Computed values

DFT (LDA) predicts that NaGaS2 (space group P-6m2) has an atomic volume of 23.0 Å3/atom.
DFT-r2SCAN predicts that LuNi$_2$B$_2$C (space group I4/mmm) (biaxially strained by +1% in the (110) plane) has an atomic volume of 10.6 Å3/atom.
As measured, Ni (Fm-3m) has an ordered moment of 0.62 μB (for Ni, neutron scattering). DFT-PBEsol gives Ni (space group Fm$\bar{3}$m) a N(E) within ~0.2 eV of E$_F$ of 1.708 states/eV per atom, an average Fermi velocity of 2.819 10⁵ m/s, a spin polarisation in the vicinity of the Fermi level of -79.49 % and a maximum spin magnetic moment on a single atom of 0.705 μ_B.
DFT-PBEsol predicts that ordered Zr$_{0.125}$Ti$_{0.875}$N (space group C2/m) (biaxially strained by -1% in the (001) plane) has an atomic volume of 9.5 Å3/atom.
As measured, Na2S (Fm-3m) has a volume of 23.39 Å³/atom (diffraction). PET-OMat-S+D3(BJ) (machine-learned potential) predicts that antifluorite Na$_2$S has an atomic volume of 22.3 Å3/atom.
DFT (LDA) gives CdO (space group P4/nmm) a lowest optical-branch frequency at the BZ center (negative for an imaginary mode) of -204.7 1/cm.
PET-MAD-S 1.6 (machine-learned potential) gives MoC (space group P6$_3$/mmc) (under 10 GPa) an atomic volume of 10.1 Å3/atom.
When CrSi2 (P6222) is measured, the smallest direct gap is 0.67 eV (optical absorption). DFT-HSE06 predicts that C40 CrSi$_2$ has a calculated E$_g$ (direct) of 1.547 eV.